formula	space group	system	functional	remark	result	experiment
cubic Mn2CoAl	F-43m	+1% uniaxial strain along [001], other dimensions held	r²SCAN	-	maximum spin magnetic moment on a single atom 3.672 μB; total energy per atom referenced to zero strain 0.698 meV atom⁻¹; uniaxial tensile stress (negative in compression) 1.621 GPa	-
trigonal Mg3Mn3Se4Te2	P3m1	-	HSE	not the ground state	maximum spin magnetic moment on a single atom 4.548 μB	-
orthorhombic cuprous chromite	Cmcm	-	PBEsol+SOC	-	maximum spin magnetic moment on a single atom 2.658 μB; highest atom-resolved orbital moment m_L in absolute value 0.029 μB	CuCrO2 (R-3m): ordered moment 2.8 μB (single crystal, for Cr, 5 K, neutron diffraction)
monoclinic Li2CrOF5	Cm	-	PBEsol+SOC	-	maximum spin magnetic moment on a single atom 1.037 μB; highest atom-resolved orbital moment m_L in absolute value 0.015 μB	-